Calculated properties

| Compound | Space group | experimental value | Functional | Remark | Result |
|---|---|---|---|---|---|
| SC16 AsGa | - | AsGa (F-43m): highest zone-centre phonon = 268.2 cm⁻¹ (far-infrared ellipsometry) | BEEF-vdW | without LO-TO splitting | top optical phonon 237 cm⁻¹ |
| InSr4Zn | No. 123 | - | r2SCAN | - | lowest optical phonon at the zone centre (negative if imaginary) 33.32 cm⁻¹ |